As measured, unstrained AlAs (zincblende, F-43m) has an electron mass of 0.35 m_e (300 K). We ran r²SCAN on aluminum arsenide (AlAs) (at the lattice parameters of AlP) and found that its mean electron effective mass is 0.29 m_e.
We ran PET-OMat-S (machine-learned potential) on GaIn2AsSb2 (P3m1) and found that its shear modulus (Hill average) is 21.01 GPa, its Young's modulus (Hill average) is 53.80 GPa, its elastic constant C11 is 72.21 GPa, its elastic constant C12 is 27.42 GPa, its elastic constant C13 is 22.16 GPa and its elastic constant C33 is 79.73 GPa.
Measurements on Ba2BiTaO6 (R-3) find a band gap of 3.2 eV (film, 40 nm, optical absorption). When monoclinic Ba2BiTaO6 is calculated with HSE, the calculated smallest direct gap is 3.572 eV.
When Mg2SiO4 (Fd-3m) (biaxially strained by -3% in the (001) plane, cell otherwise fixed) is calculated with GGA-PBE, the mean electron effective mass is 0.41 m_e.
When RbKH4N2 (Pm) is calculated with PBE+D3(BJ), the calculated band gap is 2.35 eV.
We ran revPBE+D3(BJ) on Sb2SSeTe (R3m) (remark: doubtful: it includes the strain energy of another functional's geometry) and found that its formation energy is -0.27 eV/atom.
When ThCu2Sn2 (P4/nmm) is calculated with r²SCAN+SOC, the volume is 20.8 Å³/atom.
When antiperovskite Ca3PbO is calculated with GGA-PBEsol (remark: without LO-TO splitting), the highest zone-center phonon frequency is 287 cm-1.
We ran WC on yttrium indium aluminum nitride (Y2In3AlN6) (Cm) (at the lattice parameters of Y2Sc3AlN6) and found that its mean electron effective mass is 0.10 m_e.
We ran GGA-PBE on SnGeO4 (I41md) and found that its volume is 11.1 Å³/atom.
We ran GGA-PBEsol on the Cs-Bi compound Cs3Bi (Fm-3m) (at the lattice parameters of Rb3Bi) and found that its Poisson's ratio (Hill average) is 0.319.
We ran GGA-PBEsol on Nb4C3N (Pm-3m) and found that its volume is 10.9 Å³/atom.